First-principles data

When Hf$_3$Zr$_2$N$_5$ in R-3m (-2% uniaxial strain along [1-100]) is calculated with PET-OMAD-S (machine-learned potential), the cell volume per atom is 11.4 A^3/atom.
When HfNb$_2$VC$_4$ in R3m is calculated with DFT-PBE, the cell volume per atom is 11.0 A^3/atom.
We ran DFT (LDA) on trimanganese carbide (Mn$_3$C) in Pnma (remark: doubtful) and found that its cell volume per atom is 8.6 A^3/atom.
When HfZr$_3$O$_8$ in P-4m2 is calculated with DFT-PBEsol, the cell volume per atom is 11.0 A^3/atom.
We ran rev-vdW-DF2 on SnSb2S2Te2 in R3m (-1.2% biaxial strain in the (0001) plane) and found that its cell volume per atom is 27.7 A^3/atom.
We ran PET-OMat-S (machine-learned potential) on PdNiGeSi in Pmn21 (-0.5% biaxial strain in the (100) plane) and found that its cell volume per atom is 14.4 A^3/atom.
We ran rev-vdW-DF2 on strontium titanium trioxide (SrTiO$_3$) in R3m (+2.25% biaxial strain in the (11-20) plane) and found that its cell volume per atom is 12.6 A^3/atom. When unstrained SrTiO3 (Pm-3m) is measured, the volume is 11.91 Å³/atom (diffraction).
When KBa$_4$V$_3$O$_{12}$ in Im-3m is calculated with PBE+U, the cell volume per atom is 14.1 A^3/atom.
We ran SevenNet-l3i5 (machine-learned potential) on Nb$_2$Se$_5$ in I4/mmm and found that its cell volume per atom is 42.6 A^3/atom.
When TaNb$_4$N$_5$ in Cm (-1.5% biaxial strain in the (001) plane) is calculated with PET-MAD-S 1.6 (machine-learned potential), the cell volume per atom is 10.7 A^3/atom.
When SnSi$_7$ in Cm is calculated with DFT-PBE, the cell volume per atom is 22.1 A^3/atom.
We ran optB88-vdW on LuNi$_2$Si$_2$ in I4/mmm and found that its cell volume per atom is 14.6 A^3/atom.
When Ti8N5 in P-4m2 (-0.75% biaxial strain in the (100) plane) is calculated with GFN1-xTB (tight binding), the cell volume per atom is 11.2 A^3/atom.
When Co$_2$PtSi$_6$ in Immm is calculated with PET-OMat-S (machine-learned potential), the cell volume per atom is 13.9 A^3/atom.
When HgSiN$_2$ in P3m1 (-1.2% biaxial strain in the (11-20) plane) is calculated with MACE-MPA-0 (machine-learned potential), the cell volume per atom is 12.4 A^3/atom.
We ran DFT-PBEsol on Li3As in P63/mmc and found that its cell volume per atom is 16.0 A^3/atom. When it is measured, the volume is 16.27 Å³/atom (diffraction).
We ran RPBE on Zr$_2$CN in R-3m and found that its cell volume per atom is 12.8 A^3/atom.
When Pb2InVO6 in P4/mmm is calculated with PET-OMAD-S (machine-learned potential), the cell volume per atom is 12.9 A^3/atom.
We ran DFT (LDA) on BiSbTe$_3$ in R3m and found that its cell volume per atom is 31.5 A^3/atom.
When Sn$_3$PtS$_8$ in R-3m (+0.8% biaxial strain in the (0001) plane) is calculated with DFT-PBEsol, the cell volume per atom is 22.8 A^3/atom.
We ran SevenNet-0 (machine-learned potential) on nickel thioindate (NiIn$_2$S$_4$) in Fd-3m and found that its cell volume per atom is 21.1 A^3/atom.
When Nb$_3$TaO$_8$ in C222 is calculated with PET-OMAD-S (machine-learned potential), the cell volume per atom is 11.8 A^3/atom.
We ran DFT-PBEsol on NaGaTe2 in I4/mcm and found that its cell volume per atom is 27.6 A^3/atom.
We ran PET-OMAD-S (machine-learned potential) on In$_2$Al$_3$P$_2$As$_3$ in Cm and found that its cell volume per atom is 23.8 A^3/atom.
We ran PET-OMAD-S (machine-learned potential) on CoCuSi$_2$ in Pmc2$_1$ (+0.75% biaxial strain in the (001) plane) and found that its cell volume per atom is 12.3 A^3/atom.
When In$_4$BP$_5$ in Cm is calculated with DFT-PBE, the cell volume per atom is 22.9 A^3/atom.
We ran r2SCAN+D3(BJ) on Nb$_4$TiN$_5$ in I4/mmm (+1% biaxial strain in the (100) plane) and found that its cell volume per atom is 10.5 A^3/atom.
When Ta$_2$CSi in R-3m is calculated with PET-OMat-S (machine-learned potential), the cell volume per atom is 14.1 A^3/atom.
When Sn2GeSiO8 in Cmm2 (+2% biaxial strain in the (001) plane) is calculated with DFT-PBE, the cell volume per atom is 11.0 A^3/atom.
We ran DFT-PBE on Sc$_2$Ir$_5$NiB$_2$ in P4/mbm and found that its cell volume per atom is 13.3 A^3/atom.
We ran r2SCAN+D3(BJ) on TiReS$_4$ in P-6m2 and found that its cell volume per atom is 18.3 A^3/atom.
When IrPd$_3$ in P-6m2 (at 4 GPa) is calculated with PET-OMat-S (machine-learned potential), the cell volume per atom is 14.8 A^3/atom.